First-principles data

[r2SCANh+SOC] wurtzite-stannite Cu2HgGeS4 (space group Pmn2_1, no. 31), Te(S) (site 2 of 3), 1 of 16 replaced: calculated width of the largest electronic gap close to EF = 0.928 eV, calculated E_LUMO − E_HOMO = 0.928 eV; vs measured: undoped Cu2HgGeS4 (high-temperature orthorhombic, Pmn21): band gap 1.6 eV
[hybrid DFT (HSE06)] K2ScTlI6 (space group R3): calculated width of the largest electronic gap close to EF = 3.160 eV, calculated E_LUMO − E_HOMO = 3.160 eV
[TPSSh] Ca2GeS4 (space group Ama2, no. 40), Si(Ge), 1 of 4 replaced: calculated width of the largest electronic gap close to EF = 3.475 eV, calculated E_LUMO − E_HOMO = 3.475 eV
[hybrid DFT (HSE06)] Al3PSb2 (space group Pm, no. 6), Sn(Sb) (site 4 of 4), 1 of 16 replaced: calculated width of the largest electronic gap close to EF = 0.952 eV, calculated E_LUMO − E_HOMO = 0.000 eV
[DFT-PBEsol] Mg3Cd3Zn2O8 (space group Amm2), neutral Mg-on-Cd antisite (site 2 of 2), 32-atom cell: calculated width of the largest electronic gap close to EF = 0.590 eV, calculated E_LUMO − E_HOMO = 0.590 eV
[r2SCAN+rVV10] Mn2InTaO6 (space group R3), Tl substituting for In, 1 in 4: calculated width of the largest electronic gap close to EF = 1.020 eV, calculated E_LUMO − E_HOMO = 1.020 eV
[hybrid DFT (HSE06)] Cu2ZnGeS2Se2 (space group Fmm2, no. 42), Ga(Ge), 12.5% Ga doping: calculated width of the largest electronic gap close to EF = 1.138 eV, calculated E_LUMO − E_HOMO = 0.000 eV; vs measured: Cu2ZnGeS2Se2 (alloy, I-4): band gap 1.69 eV (film, external quantum efficiency edge)
[hybrid DFT (HSE06)] CsKZn2As2 (space group P-3m1, no. 164), Cu(i)×, 24-atom supercell: calculated width of the largest electronic gap close to EF = 0.738 eV, calculated E_LUMO − E_HOMO = 0.000 eV
[hybrid DFT (HSE06)] NaAg2AsO4 (space group I-42m, no. 121): calculated width of the largest electronic gap close to EF = 2.244 eV, calculated E_LUMO − E_HOMO = 2.244 eV
[hybrid DFT (HSE06)] LiP (space group P2_1/c, no. 14), Ca(Li) (9-fold site), 1 of 32 replaced: calculated width of the largest electronic gap close to EF = 1.319 eV, calculated E_LUMO − E_HOMO = 0.000 eV
[hybrid DFT (HSE06)] NaAuO2 (space group Cmcm), Ni substituting for Au, 1 in 8 (remark: doubtful): calculated width of the largest electronic gap close to EF = 2.211 eV
[hybrid DFT (HSE06)] SiGe3N4O2 (space group P1), neutral N vacancy (site 4 of 4), 30-atom cell: calculated width of the largest electronic gap close to EF = 1.794 eV, calculated E_LUMO − E_HOMO = 1.445 eV, total spin moment per cell = 1 μB, maximum local spin moment = 0.255 μB
[AM05] Rb2SnSb2 (space group Ibam): calculated width of the largest electronic gap close to EF = 0.604 eV, calculated E_LUMO − E_HOMO = 0.604 eV
[DFT (LDA)] NaAgGa2S4 (space group I-4), neutral Ag-on-Ga antisite (site 1 of 2), 32-atom cell (remark: doubtful: the moment doesn't fit the electron count, so bands are partly filled on this k-mesh): calculated width of the largest electronic gap close to EF = 1.338 eV, calculated E_LUMO − E_HOMO = 0.000 eV
[hybrid DFT (HSE06)] TlMo2O2Cl7 (space group P-1, no. 2), V(O)× (site 1 of 2), 24-atom supercell (remark: doubtful): calculated width of the largest electronic gap close to EF = 1.814 eV
[HSE06+D3(BJ)] HfVBr6 (space group P-31m), neutral Li interstitial, 24-atom cell: calculated width of the largest electronic gap close to EF = 1.590 eV, total spin moment per cell = 8 μB, maximum local spin moment = 2.526 μB
[r2SCAN+D3(BJ)] Ba2HgAsSb (space group P-1, no. 2): calculated width of the largest electronic gap close to EF = 0.429 eV, calculated E_LUMO − E_HOMO = 0.429 eV
[hybrid DFT (HSE06)] wolframite-type ScTaO4: calculated width of the largest electronic gap close to EF = 5.795 eV, calculated E_LUMO − E_HOMO = 5.795 eV
[BLYP] ordered Sn0.2Si0.8 (space group Cm, no. 8), Ge(Si) (site 2 of 5), 1 of 24 replaced: calculated width of the largest electronic gap close to EF = 0.255 eV, calculated E_LUMO − E_HOMO = 0.255 eV
[hybrid DFT (HSE06)] ordered Cs2.5K0.5Bi (space group P-6m2, no. 187), K(Cs)× (next to 3 Bi and 6 Cs), 32-atom supercell: calculated width of the largest electronic gap close to EF = 0.237 eV, calculated E_LUMO − E_HOMO = 0.237 eV
[hybrid DFT (HSE06)] Cu2ZnSnS4 (space group P-42m, no. 111), V(Sn)×, 32-atom supercell: calculated width of the largest electronic gap close to EF = 1.012 eV, calculated E_LUMO − E_HOMO = 0.000 eV
[r2SCANh] Sc2InN3 (space group C2/c), neutral Sc vacancy (site 1 of 2), 36-atom cell (remark: doubtful: the moment doesn't fit the electron count, so bands are partly filled on this k-mesh): calculated width of the largest electronic gap close to EF = 1.959 eV, calculated E_LUMO − E_HOMO = 0.000 eV, total spin moment per cell = 2.75 μB, maximum local spin moment = 0.393 μB
[rVV10] NaHg11S12 (space group C2, no. 5): calculated width of the largest electronic gap close to EF = 0.998 eV, calculated E_LUMO − E_HOMO = 0.000 eV
[HSE06+D3(BJ)] CdHg2S3 (space group C2), neutral S vacancy (3-fold site), 24-atom cell: calculated width of the largest electronic gap close to EF = 2.372 eV, calculated E_LUMO − E_HOMO = 2.372 eV
[hybrid DFT (HSE06)] BaOsCoO6 (space group P312, no. 149): calculated width of the largest electronic gap close to EF = 1.644 eV, calculated E_LUMO − E_HOMO = 1.644 eV, maximum local spin moment = 0.538 μB
[DFT-PBEsol] Cs2ScTlI6 (space group R-3, no. 148): calculated width of the largest electronic gap close to EF = 2.253 eV, calculated E_LUMO − E_HOMO = 2.253 eV
[HSE03] BaZnOS (space group P3m1, no. 156): calculated width of the largest electronic gap close to EF = 3.284 eV, calculated E_LUMO − E_HOMO = 3.284 eV; vs measured: BaZnOS (orthorhombic): band gap 3.9 eV
[hybrid DFT (HSE06)] MgAl2TiO6 (space group R3, no. 146), S(O) (site 1 of 2), 1 of 24 replaced: calculated width of the largest electronic gap close to EF = 3.960 eV, calculated E_LUMO − E_HOMO = 3.960 eV
[DFT-PBEsol] NaAuI4O12 (space group P1), Zr substituting for I (site 2 of 4), 1 in 8 (remark: doubtful): calculated width of the largest electronic gap close to EF = 1.303 eV; vs measured: undoped NaAuI4O12 (P1): band gap 2.6 eV
[hybrid DFT (HSE06)] M'-GdTaO4, Mo(Ta), 25% Mo doping: calculated width of the largest electronic gap close to EF = 2.167 eV, calculated E_LUMO − E_HOMO = 1.996 eV, total spin moment per cell = 29 μB, maximum local spin moment = 6.949 μB
[hybrid DFT (HSE06)] Pb4CdSTe4 (space group C2/m, no. 12) (remark: doubtful: the k-points may have missed a band edge, or a crossing of bands): calculated width of the largest electronic gap close to EF = 0.974 eV, calculated E_LUMO − E_HOMO = 0.974 eV
[DFT (r2SCAN)] In5GaP4As2 (space group P3m1, no. 156), As(P)× (site 2 of 4), 36-atom supercell: calculated width of the largest electronic gap close to EF = 0.557 eV, calculated E_LUMO − E_HOMO = 0.557 eV